Simulation summary

Formula; Space group; System; Theory; Remark; Result; measured
Ti3ZnAl; Cmcm, #63; -; DFT-PBEsol; -; lowest Γ-point phonon frequency excluding acoustic modes (imaginary reported as negative) 119.6 1/cm; -
Y2IrNi; P21/m, #11; (010) surface, film thickness 8.1 Å; r2SCAN+rVV10; -; mean density of states in a window of roughly ±0.2 eV centred on E_F 0.622 states/eV per atom; -
InGaO2; R-3m; (11-20) surface, 4.5 Å film; r2SCAN+D3(BJ)-ATM; doubtful; work function 4.3 eV; -
CdHg3Se2S2; Cmm2, #35; -; DFT-r2SCAN; doubtful; heat of formation -0.3 eV/atom; -
Y4Bi3; I-43d, #220; neutral bismuth on the yttrium site, supercell of 28 atoms, under yttrium-rich conditions; DFT-r2SCAN; -; E_f 3.6 eV; -
AgAlO2; P63/mmc, #194; -; DFT (LDA); -; "calculated maximum bandgap in the neighbourhood of the Fermi energy 1.668 eV; calculated occupied-unoccupied gap 1.668 eV"; AgAlO2 (Pna21): band gap = 2.83 eV
MgCdZn6O8; P3m1, #156; -; DFT-r2SCAN; -; "unit-cell edge length a 6.574 Å; c-axis length 5.260 Å"; -
VRu2Ni; P4/mmm, #123; -; r2SCAN+rVV10; -; mean density of states in a window of roughly ±0.4 eV centred on E_F 0.769 states/eV per atom; -
SrCaPt; F-43m, #216; neutral platinum vacancy defect, 48-atom supercell; DFT-r2SCAN; doubtful: the moment doesn't fit the electron count, so bands are partly filled on this k-mesh; "total magnetization of the cell 1.25 μB; highest spin moment of any atom 0.033 μB"; -
CuHgO2; C2/m; (010) surface, 6.0 Å film; DFT-r2SCAN; -; magnetization M 0.0 μB per atom; -
Al4N3P; Pm, #6; neutral nitrogen vacancy defect (site 2 of 3), 32-atom supercell; DFT (LDA); doubtful: the moment doesn't fit the electron count, so bands are partly filled on this k-mesh; "total magnetization of the cell 0.629 μB; highest spin moment of any atom 0.136 μB"; -
HfAgGe2; P4/nmm, #129; (100) surface, film thickness 5.8 Å; DFT-r2SCAN; -; E_surf 1.6 J/m^2; -
Mg3Ir2PdIn3; -; (10-10) film, about 13 Å thick (on the ordered crystal's own axes), with Hg for the outermost In; DFT (LDA); -; calculated bandgap 0.0 eV; -
Sr2CoReO6; P21/c, #14; -; TASK; "not the ground state; doubtful"; highest spin moment of any atom 2.714 μB; -
gamma-Ge3N4; -; tungsten at the germanium position (6-fold site), 1 out of 24; DFT-HSE06; doubtful: it includes the strain energy of another functional's geometry; energy of substitution 1.5 eV; -
BaMg6Ag2Au2; Amm2; -; LDA (VWN); -; calculated bandgap 0.0 eV; -
Fr2NaAlCl6; Fm-3m, #225; (110) surface, film thickness 14.6 Å; DFT-HSE06; -; CBM depth below vacuum 2.4 eV; -
ZrIr2Zn; Fm-3m, #225; (110) surface, film thickness 8.9 Å; PET-OMat-S (machine-learned potential); -; E_surf 1.8 J/m^2; -
SrLaNiO4; I4mm, #107; (100) surface, film thickness 5.7 Å; HSE12; -; calculated bandgap 0.0 eV; -
WPt2Ge3; Pmc21, #26; -; DFT-r2SCAN; -; average volume per atom 16 A^3/atom; -
VCoPtPd; I-4m2, #119; rhodium at the cobalt position, 1 out of 8; DFT-r2SCAN; doubtful; "unit-cell edge length a 3.816 Å; c-axis length 7.576 Å; mean distance between the dopant and its 12 nearest neighbours 2.706 Å; lattice volume change on a per-atom basis 0.487 %"; -
SnCoGe; F-43m, #216; (110) surface, film thickness 10.4 Å; r2SCAN+rVV10; doubtful: the k-mesh, or the interpolation on it, may be too coarse; mean density of states in a window of roughly ±0.2 eV centred on E_F 0.652 states/eV per atom; -
Cd5STe3Se; Cm, #8; -; DFT-PBEsol; -; calculated bandgap 0.0 eV; -
Rh2Al5; P63/mmc, #194; gallium at the aluminum position (next to 6 Al and 6 Rh), 1 out of 20; optB88-vdW; doubtful: it includes the strain energy of another functional's geometry; energy of substitution 0.7 eV; -